When W3TaSe6Te2 in Pmm2 is calculated with DFT (LDA) (remark: doubtful), the mean density of states in a window of roughly ±0.4 eV centred on EF is 0.278 states/eV per atom.

When trigonal ordered HgS0.125Se0.5Te0.375 in P3m1, trigonal is calculated with PET-OMat-S (machine-learned potential), the heat of formation is -0.15 eV per atom.

We ran MACE-MPA-0+D3(BJ) (machine-learned potential) on hexagonal Rb3Cl2I in P-6m2, hexagonal (at the lattice parameters of K3Cl2I) and found that its lowest Γ-point phonon frequency excluding acoustic modes (imaginary reported as negative) is 59.16 cm^-1.

When monoclinic ordered FeTa2S2.5Se2.5 in Cm, monoclinic (ferromagnetic (001) sheets with alternating magnetization) is calculated with DFT (LDA) (remark: doubtful: it includes the strain energy of another functional's geometry), the E − EFM (reference started ferromagnetic) is -2.42 meV per Fe atom.

When rhombohedral ordered NiGe0.25Si0.75 in R3, rhombohedral (-3% equibiaxial strain in (0001), other strain components zero) is calculated with DFT-PBE, the computed band gap is 0.00 eV.

When monoclinic Mg2CdIn2SiO8 in Cm, monoclinic (biaxially strained by -1.6% in the (001) plane) is calculated with PET-OMAD-S (machine-learned potential), the average volume per atom is 11.8 Å3/atom.

We ran DFT (r2SCAN) on hexagonal K5AgS3 in P-62m, hexagonal and found that its computed band gap is 1.52 eV.

When tetragonal Sr2ZrSnO6 in P4/mmm, tetragonal is calculated with DFT-PBE (remark: doubtful: it includes the strain energy of another functional's geometry), the heat of formation is -2.77 eV per atom.

When orthorhombic HfPtSi2 in Pmn21, orthorhombic (biaxially strained by -3% in the (100) plane) is calculated with DFT-PBE, the lattice parameter a is 4.254 Å, the b-axis length is 5.596 Å, the unit-cell parameter c is 5.134 Å, the mass density is 11.68 g/cm³, the average nearest-neighbor distance is 2.573 Å and the min. Si–1NN distance is 2.532 Å.

When trigonal Zn2PCl in P3m1, trigonal (biaxially strained by +2% in the (0001) plane) is calculated with PBE+D3(BJ), the strain energy per atom is 7.316 meV/atom and the ⟨σ∥⟩ (tension positive) is 2.536 GPa.

We ran MACE-MPA-0 (machine-learned potential) on tetragonal ordered Hf0.5Zr0.25Ti0.25S2 in P-42m, tetragonal and found that its average volume per atom is 20.2 Å3/atom.

We ran MACE-MPA-0 (machine-learned potential) on tetragonal BaFe2PBi in I4mm, tetragonal and found that its lowest Γ-point phonon frequency excluding acoustic modes (imaginary reported as negative) is 78.65 cm^-1.

When wurtzite ZnTe in P63mc (-3% uniaxial strain along [0001]) is calculated with PET-OMat-S+D3(BJ) (machine-learned potential), the average volume per atom is 27.8 Å3/atom. In experiments on unstrained ZnTe (P63mc), the volume is 27.59 Å³/atom (diffraction).

We ran MACE-MPA-0 (machine-learned potential) on an isolated sheet of gallium selenide (GaSe) (both in-plane lattice constants changed by +1.6%) (remark: without LO-TO splitting) and found that its top zone-centre optical mode is 275 cm^-1.

When monoclinic HgP2 in P21/c, monoclinic (at the lattice parameters of ZnP2) is calculated with DFT-PBE, the harmonic average of the effective mass of holes over crystal directions is 0.371 m_e.

We ran SevenNet-l3i5+D3(BJ) (machine-learned potential) on rhombohedral Ba2Hf7S16 in R-3, rhombohedral and found that its Hill-averaged shear modulus GH is 32.42 GPa, its modulus of elasticity (Hill average) is 85.74 GPa, its elastic modulus C11 is 130.3 GPa, its elastic modulus C12 is 62.60 GPa, its elastic modulus C13 is 58.10 GPa and its elastic modulus C33 is 109.5 GPa.

When tetragonal Sr2PbSnO6 in I4/m, tetragonal (at 6 GPa) is calculated with mBJ (remark: doubtful), the harmonic average of the effective mass of holes over crystal directions is 0.928 m_e.

We ran PET-MAD-S 1.6 (machine-learned potential) on orthorhombic Zr3NbN4 in Cmmm, orthorhombic (strained +1.12% in shear between [001] and [010]) and found that its strain energy per atom is 0.349 meV/atom and its shear stress τ is 0.830 GPa.

We ran DFT-PBEsol on hexagonal IrCo in P63/mmc, hexagonal (biaxially strained by +3.6% in the (0001) plane) (remark: not the ground state) and found that its mean density of states in a window of roughly ±0.2 eV centred on EF is 1.468 states/eV per atom, its average band velocity magnitude at EF is 2.868 10⁵ m/s, its degree of spin polarisation around EF is -22.97 % and its maximum local spin moment is 1.852 Bohr magnetons.

We ran PET-OMat-S (machine-learned potential) on hexagonal ordered W0.5Mo0.5N in P63/mmc, hexagonal and found that its energy per atom referenced to the P3m1-ordered phase with 6% unlike pairs is -48.33 meV/atom.

We ran PET-OMat-S (machine-learned potential) on LaNi2Si3 in P6/mmm and found that its average volume per atom is 15.1 Å3/atom.

We ran DFT (LDA) on orthorhombic TiPtSi2 in Pmmm, orthorhombic and found that its mean density of states in a window of roughly ±0.4 eV centred on EF is 0.563 states/eV per atom.

We ran GW (G₀W₀@PBE) on rhombohedral ordered Ge0.5Sn0.5S0.5Se0.5 in R3m, rhombohedral (remark: doubtful: the gap is so narrow that the bands may be crossed or inverted) and found that its computed band gap is 0.13 eV.

When tetragonal Nb2WCrN2 in P4mm, tetragonal is calculated with DFT-PBE, the heat of formation is -0.78 eV per atom.

We ran DFT-PBE on hexagonal Ge3Hf3N8 in P-6, hexagonal and found that its computed Eg (direct) is 1.500 eV.

When tetragonal silica (SiO2) in I4/mmm, tetragonal (at 12 GPa) is calculated with DFT (r2SCAN), the harmonic average of the effective mass of holes over crystal directions is 1.694 m_e.

When orthorhombic barium manganese fluoride (BaMnF4) in Cmc21, orthorhombic (ferromagnetically ordered) is calculated with LAK, the magnetization M is 0.83 Bohr magnetons per atom.

When YScInN3 in P3m1 (-3% uniaxial strain along [0001], other dimensions held) is calculated with DFT-PBEsol, the lowest Γ-point phonon frequency excluding acoustic modes (imaginary reported as negative) is 117.9 cm^-1, the direction-averaged optical dielectric constant is 9.320, the n_avg (long-wavelength limit, mean over directions) is 3.053 and the extraordinary minus ordinary refractive index is -0.115.

When C40 tantalum disilicide in P6422, hexagonal is calculated with DFT (r2SCAN) (remark: doubtful: it includes the strain energy of another functional's geometry), the heat of formation is -0.45 eV per atom. Experimentally, it has a formation enthalpy of -28.466 kcal/mol, or -0.41147 eV/atom (298 K).

When rhombohedral ordered Y3Sc0.5In0.5N4 in R-3m, rhombohedral is calculated with DFT-PBE, the lattice parameter a is 3.430 Å, the unit-cell parameter c is 66.47 Å, the mass density is 5.921 g/cm³ and the average nearest-neighbor distance is 2.408 Å.

When trigonal ordered CuGa0.5Al0.5O2 in P-3m1, trigonal (biaxially strained by +2% in the (0001) plane) is calculated with DFT-PBE, the lattice parameter a is 3.007 Å, the unit-cell parameter c is 11.39 Å, the mass density is 5.354 g/cm³, the average nearest-neighbor distance is 1.901 Å, the min. Cu–1NN distance is 1.869 Å and the d_max from Cu to its first coordination shell is 1.873 Å.

We ran DFT (r2SCAN) on otavite (cadmium carbonate) in R-3c, rhombohedral and found that its average volume per atom is 11.5 Å3/atom. Measurements on CdCO3 (R-3c) find a volume of 11.39 Å³/atom (diffraction).